First-principles data

| compound | space group | case | theory | remark | result | experimental value |
|---|---|---|---|---|---|---|
| rock-salt LiCl | - | - | WC | - | mean electron mass 0.46 electron masses | - |
| zinc-blende CdS | F-43m | -2% uniaxial strain along [001] | r2SCAN meta-GGA | - | lowest optical phonon at the zone centre (negative if imaginary) 225.0 cm⁻¹; mean lattice thermal conductivity at 300 K 14.98 W/(m K); lattice thermal conductivity across the c axis at 300 K 15.24 W/(m K); lattice thermal conductivity along the c axis at 300 K 14.46 W/(m K); mean lattice thermal conductivity at 300 K with a single isotope of each element 15.79 W/(m K) | unstrained CdS (greenockite, P63mc): thermal conductivity 14 W/(m K) (in the basal plane); unstrained CdS (hexagonal, P63mc): thermal conductivity 15.9 W/(m K) (single crystal, 298 K); unstrained CdS (phase not stated): thermal conductivity 0.2 W/(cm K) (along c, 300 K, lattice part) |
| CrAu2O2 | P-3m1, no. 164 | - | DFT-LDA | - | spin polarisation near the Fermi level 86.94 %; largest spin moment on one atom 2.499 μB | - |
| ordered KNa0.5Li0.5Te0.5Se0.5 | I212121, no. 24 | - | r2SCAN meta-GGA | - | mean electronic relative permittivity 3.794; long-wavelength refractive index (mean over directions) 1.948 | - |
| InIrBe4 | F-43m, no. 216 | - | DFT (PBEsol) | without LO-TO splitting | top optical phonon 670 cm⁻¹ | - |
| ordered AlP0.5Sb0.5 | R3m, no. 160 | - | MACE-MPA-0+D3(BJ) (machine-learned potential) | - | volume 24.1 Å³ per atom | - |
| AlTi3 | P63/mmc, no. 194 | - | DFT-LDA | - | volume 15.6 Å³ per atom | volume 16.72 Å³/atom (300 K, diffraction) |
| In3ScCd2O8 | R-3m, no. 166 | - | v2-sregTM | - | hole mass (harmonic mean over directions) 1.376 m_e | - |
| SnZr3 | Cmcm, no. 63 | - | HSE06 hybrid DFT | - | density of states within about 0.2 eV of the Fermi level 0.513 states/eV per atom | - |
| FeCo3Pt2 | P2/m | - | mTASK | - | density of states within about 0.2 eV of the Fermi level 0.713 states/eV per atom; spin polarisation near the Fermi level -72.28 %; largest spin moment on one atom 3.160 μB | - |
| AlSi | P21/m, no. 11 | - | DFT (PBEsol) | - | density of states within about 0.2 eV of the Fermi level 0.327 states/eV per atom; mean Fermi velocity 11.19 10⁵ m/s; Drude plasma energy (mean over directions) 8.951 eV; resistivity times mean free path, ρλ (mean over directions) 8.201 10⁻¹⁶ Ω m² | - |
| LaOBr | P4/nmm, no. 129 | under an applied pressure of 0.5 GPa | HSE06 hybrid DFT | - | theoretical band gap 5.35 eV | LaOBr (P4/nmm) at ambient pressure: band gap 5.35 eV (powder, diffuse reflectance) |